DFT results

Compound	Functional	Average volume per atom [Å3/atom]	observed
tetragonal ZrAl3	LAK	18	volume = 17.28 Å³/atom (diffraction)